{"formula": "MgIn₂SnN₄", "sg": "Pmm2", "xc": "DFT (LDA)", "remark": "doubtful: it includes the strain energy of another functional's geometry", "enthalpy of formation [eV/atom]": -0.43}
{"formula": "V", "sg": "Im3̄m", "case": "+2.25% uniaxial strain along [111]", "xc": "MACE-MPA-0 (machine-learned potential)", "cell volume per atom [Å3/atom]": 13.3, "observed": "unstrained V (Im-3m): volume 13.86 Å³/atom (diffraction)"}
{"formula": "La₂Mn₂CSi₂", "sg": "C2/m", "xc": "DFT-r2SCAN", "density of electronic states g(E) within roughly 0.2 eV on either side of the Fermi level [states/eV per atom]": 0.742}
{"formula": "Y2SnTe4", "sg": "P-1", "case": "P-1 order", "xc": "DFT-PBEsol", "cell volume per atom [Å3/atom]": 33.2}
{"formula": "W₃MoCu₂Co₁₀", "sg": "P4/mmm", "case": "at 5 GPa", "xc": "DFT-r2SCAN", "change in cell volume [%]": -1.811}
{"formula": "Sr₂MnNbO₆", "sg": "Fm3̄m", "xc": "DFT (LDA)", "computed band gap [eV]": 0.00}
{"formula": "Sc₂Cu₂Al", "sg": "Immm", "xc": "DFT-r2SCAN", "cell volume per atom [Å3/atom]": 17.1}
{"formula": "CaNbS3", "sg": "Pm-3m", "case": "on the lattice of SrNbS3", "xc": "rMS-RPBEl", "density of electronic states g(E) within roughly 0.2 eV on either side of the Fermi level [states/eV per atom]": 0.288}
{"formula": "Pb₂SnZnSe₄", "sg": "P4/mmm", "case": "on the lattice of Pb2SnZnS4", "xc": "DFT-HSE06", "density of electronic states g(E) within roughly 0.2 eV on either side of the Fermi level [states/eV per atom]": 0.035}
{"formula": "BaSrAg₂PSb", "sg": "Imm2", "xc": "DFT-PBEsol", "cell volume per atom [Å3/atom]": 26.5}
{"formula": "V₂MoSi₅C₈", "sg": "R3m", "xc": "PET-OMAD-S (machine-learned potential)", "K0 [GPa]": 209}
{"formula": "CsCl-type FeAl", "case": "-0.8% biaxial strain in the (111) plane", "xc": "EAM (force field)", "total energy per atom referenced to zero strain [meV per atom]": 1.031, "mean in-plane stress σ∥ (positive = tensile) [GPa]": -1.570}
{"formula": "Cr₈Co", "sg": "I4/mmm", "case": "+3% biaxial strain in the (001) plane", "xc": "DFT-PBEsol", "computed band gap [eV]": 0.00}
{"formula": "MnFeGa", "sg": "Pnma", "xc": "DFT-r2SCAN", "lowest zone-center optical phonon frequency (negative if imaginary) [1/cm]": 81.47}
{"formula": "Cs₂HgF₆", "sg": "Fm3̄m", "xc": "DFT-PBEsol", "cell volume per atom [Å3/atom]": 20.6}
{"formula": "HgMoF₆", "sg": "P6₃/mmc", "xc": "r²SCAN+rVV10", "median optical transition energy [eV]": 0.931}
{"formula": "Mo2S2SeTe", "sg": "P21/m", "xc": "DFT-PBEsol", "enthalpy of formation [eV/atom]": -0.66}
{"formula": "Cu₂CdPbTe₄", "sg": "I4̄2m", "xc": "DFT-PBEsol", "density of electronic states g(E) within roughly 0.2 eV on either side of the Fermi level [states/eV per atom]": 0.262}
{"formula": "AgCuMgSiS4", "sg": "I-4", "xc": "TASK", "harmonic mean of the directional hole effective masses [m_e]": 0.991}
{"formula": "Mg₄TiSnO₈", "sg": "P1̄", "xc": "DFT-r2SCAN", "remark": "doubtful", "harmonic mean of the directional hole effective masses [m_e]": 2.207}
{"formula": "CdSiN₂", "sg": "I4̄2d", "case": "+1.2% biaxial strain in the (001) plane", "xc": "DFT-HSE06", "conduction-band effective mass [m_e]": 0.33}
{"formula": "HfNbS₃Te", "sg": "P3m1", "xc": "DFT-HSE06", "computed band gap [eV]": 0.00}
{"formula": "U2NiZnSn2", "sg": "P-6m2", "case": "+1% biaxial strain in the (0001) plane", "xc": "DFT-PBEsol", "net magnetic moment μ [μ_B/atom]": 0.85}
{"formula": "CaPO3", "sg": "R-3", "xc": "DFT-HSE06", "remark": "doubtful: it includes the strain energy of another functional's geometry", "enthalpy of formation [eV/atom]": -2.08}